Simulation summary

compound; symmetry; system; theory; result; measured
monoclinic ordered Hf0.5Zr0.25Ti0.25O2; Cm, #8; -1.5% uniaxial strain along [001]; PBE; calculated Eg (direct) 3.232 eV; -
rhombohedral CsGa7; R-3m, #166; +1% uniaxial strain along [0001]; PBEsol; "density of states within about 0.4 eV of the Fermi energy 0.207 states/eV per atom; strain energy Es 0.420 meV/atom; uniaxial stress σ (positive in tension) 0.808 GPa"; -
Na4Br3Cl; Pm-3m; at 1 GPa; PBEsol; εs 6.3; -
tetragonal ordered MgSn0.5Si0.5N2; I-4, #82; +1% biaxial strain in the (001) plane; PBEsol; relative change in the (001) interplanar spacing -1.446 %; -
hexagonal Mo3VTe8; P-6m2, #187; +3% biaxial strain in the (0001) plane; PBE; max. atomic spin moment ms 0.862 μB; -
trigonal NiIn2; P-3m1, #164; -; PBEsol; "density of states within about 0.2 eV of the Fermi energy 0.588 states/eV per atom; Fermi velocity averaged over the Fermi surface 6.213 10⁵ m/s"; -
Ba2SnTiO6; P4/mmm; +1.6% biaxial strain in the (001) plane; PBE; volume 14.2 Å³ per atom; -
tetragonal Re6CdGeC2; P4/mmm, #123; -; PBEsol; volume 13.6 Å³ per atom; -
HgCdC2O6; R-3; +3% biaxial strain in the (0001) plane; PET-OMat-S+D3(BJ) (machine-learned potential); "strain energy Es 9.454 meV/atom; average of the two in-plane principal stresses (tension taken as positive) 4.176 GPa"; -
tetragonal BaCdPF; P4/nmm, #129; +4.5% biaxial strain in the (001) plane; LDA; volume 21.5 Å³ per atom; -
Rb2GeSnIBr5; Pmmm; -; PET-OMat-S (machine-learned potential); volume 39.0 Å³ per atom; -
tetragonal CaN2; I4/mmm, #139; -; PBEsol; volume 12.4 Å³ per atom; -
cubic SnO2; Fd-3m, #227; -; PBE; "density 2.837 g/cm3; average nearest-neighbour interatomic distance 1.927 angstrom; unit-cell parameter a 8.903 angstrom; mean distance d_avg of the 4 nearest atoms from the Sn site 1.927 angstrom"; SnO2 (cassiterite, P42/mnm): density = 6.95 g/cm³ (single crystal)
rhombohedral ordered Sn0.5Ge0.5Te; R-3m, #166; -; PBE; volume 29.8 Å³ per atom; -
rhombohedral MnB2ZrO6; R-3, #148; -; MACE-MPA-0 (machine-learned potential); "Voigt–Reuss–Hill shear modulus 64.87 GPa; E_VRH 168.4 GPa; elastic stiffness constant C11 272.0 GPa; elastic stiffness constant C12 111.3 GPa; elastic stiffness constant C13 89.49 GPa; elastic stiffness constant C33 169.4 GPa"; -
tetragonal ordered PbSe0.5Te0.5; P4/mmm, #123; -0.75% uniaxial strain along [110]; GFN1-xTB (tight binding); volume 28.1 Å³ per atom; -
rhombohedral MgSiO3; R32, #155; -; SevenNet-0 (machine-learned potential); volume 8.8 Å³ per atom; MgSiO3 (Pbca): volume = 10.41 Å³/atom (diffraction)
rhombohedral ordered In0.5Al1.5O3; R3, #146; +3% biaxial strain in the (11-20) plane; HSE06@PBE; calculated Eg (direct) 5.130 eV; -
tetragonal Ge; P43212, #96; +2.4% uniaxial strain along [110]; Tersoff (force field); volume 21.9 Å³ per atom; unstrained Ge (P43212): volume = 20.45 Å³/atom (diffraction)
SiGeP2O; P21; +1% biaxial strain in the (010) plane; LAK; electron band mass 0.46 m_0; -
monoclinic ordered Ge0.5Si0.5O2; P21, #4; +3% uniaxial strain along [100]; PBEsol; electron band mass 0.57 m_0; -
trigonal ordered AlP0.5As0.5; P3m1, #156; -; PBE; "unit-cell parameter a 3.963 angstrom; cell parameter along the c axis 6.513 angstrom; density 2.996 g/cm3; average nearest-neighbour interatomic distance 2.412 angstrom; d_min(As–first shell) 2.451 angstrom; longest As–X distance (X = first-shell neighbor) 2.485 angstrom"; -
TiSnSe4; -; sheet, +1.5% biaxial strain in its plane; PBEsol; electron work function 5.78 eV; -
wurtzite CdTe; P63mc; -; MACE-MPA-0 (machine-learned potential); "Voigt–Reuss–Hill shear modulus 11.72 GPa; E_VRH 31.44 GPa; elastic stiffness constant C11 49.77 GPa; elastic stiffness constant C12 28.60 GPa; elastic stiffness constant C13 20.29 GPa; elastic stiffness constant C33 60.02 GPa"; "CdTe (F-43m): shear modulus = 14.2 GPa; CdTe (zincblende, F-43m): Young's modulus = 37 GPa"